{"compound": "orthorhombic AgInS₂", "space_group": "Amm2", "method": "DFT (PBEsol)", "V/N [Å^3/atom]": 24.1, "observed": "AgInS2 (R-3m): volume = 19.76 Å³/atom (diffraction)"}
{"compound": "orthorhombic Zr₂PdSi₂", "space_group": "Immm", "method": "MS1", "V/N [Å^3/atom]": 16.9}
{"compound": "monoclinic Sr₂Bi₂O₂Se₃", "space_group": "C2/m", "method": "DFT (PBEsol)", "V/N [Å^3/atom]": 24.0, "observed": "Sr2Bi2O2Se3 (P21/c): volume = 24.33 Å³/atom (295 K, diffraction)"}
{"compound": "orthorhombic Ta₃MoSe₈", "space_group": "Imm2", "system": "-1% uniaxial strain along [100]", "method": "r2SCAN+D3(BJ)", "V/N [Å^3/atom]": 21.7}
{"compound": "Ta3Ge", "space_group": "I-4", "method": "r2SCAN meta-GGA", "V/N [Å^3/atom]": 17.3}
{"compound": "RaHg2P2", "space_group": "P-3m1", "method": "r2SCAN meta-GGA", "V/N [Å^3/atom]": 27.0}
{"compound": "tetragonal CrB", "system": "at 10 GPa", "method": "DFT (PBEsol)", "V/N [Å^3/atom]": 7.9, "observed": "CrB (Cmcm) at ambient pressure: volume = 8.55 Å³/atom (diffraction)"}
{"compound": "Ti2Rh", "space_group": "I4/mmm", "system": "-1.5% uniaxial strain along [001]", "method": "SevenNet-l3i5 (machine-learned potential)", "V/N [Å^3/atom]": 15.4}
{"compound": "RuGe2", "space_group": "I4/mcm", "method": "r2SCAN-L", "V/N [Å^3/atom]": 15.8}
{"compound": "ZrTa3", "space_group": "Fm-3m", "method": "DFT (PBEsol)", "V/N [Å^3/atom]": 18.5}
{"compound": "L12 Ni₃Sn", "method": "PET-OMat-S (machine-learned potential)", "V/N [Å^3/atom]": 12.9, "observed": "volume = 13.03 Å³/atom (diffraction)"}
{"compound": "monoclinic CdMnTe₂", "space_group": "Cm", "system": "+1% biaxial strain in the (001) plane", "method": "DFT (PBEsol)", "V/N [Å^3/atom]": 32.0}
{"compound": "orthorhombic V₃Co₄Ge₂Si₂", "space_group": "Immm", "method": "r2SCAN+rVV10", "V/N [Å^3/atom]": 12.2}
{"compound": "monoclinic ZrTi₄Ir", "space_group": "C2/m", "system": "+2.25% biaxial strain in the (001) plane", "method": "BEEF-vdW", "V/N [Å^3/atom]": 17.8}
{"compound": "monoclinic InSc₃O₆", "space_group": "Cm", "method": "SevenNet-0 (machine-learned potential)", "V/N [Å^3/atom]": 12.7}
{"compound": "Ir2VAl", "space_group": "Fm-3m", "method": "PET-OMat-S (machine-learned potential)", "V/N [Å^3/atom]": 14.1}
{"compound": "C4H7BrINS2", "space_group": "Cc", "system": "at 6 GPa", "method": "PET-OMAD-S+D3(BJ) (machine-learned potential)", "V/N [Å^3/atom]": 10.4, "observed": "C4H7BrINS2 (Cc) at ambient pressure: volume = 14.56 Å³/atom (293 K, diffraction)"}
{"compound": "orthorhombic Zr₂I₅F", "space_group": "Amm2", "method": "rVV10", "V/N [Å^3/atom]": 36.9}
{"compound": "monoclinic ordered Cd₀.₈Zn₀.₂Se₀.₆S₀.₂Te₀.₂", "space_group": "C2", "system": "C2 order with 50% unlike pairs", "method": "HSE06 hybrid DFT", "V/N [Å^3/atom]": 28.2}
{"compound": "cubic Zr₄BN₃", "space_group": "Pm-3m", "system": "at 2 GPa", "method": "r2SCAN meta-GGA", "V/N [Å^3/atom]": 12.5}
{"compound": "CdSnP₂ chalcopyrite", "system": "-1.5% biaxial strain in the (001) plane", "method": "r2SCAN meta-GGA", "V/N [Å^3/atom]": 25.2}
{"compound": "monoclinic ordered Hf₂.₅Zr₀.₅S", "space_group": "C2", "method": "DFT (PBEsol)", "V/N [Å^3/atom]": 20.3}
{"compound": "orthorhombic ordered ScSe₀.₂S₀.₈", "space_group": "Immm", "system": "-1.5% uniaxial strain along [100]", "method": "HSE06 hybrid DFT", "V/N [Å^3/atom]": 17.9}
{"compound": "tetragonal Ni₂Mo₂AgCu₃", "space_group": "P4mm", "method": "DFT (PBEsol)", "V/N [Å^3/atom]": 12.7}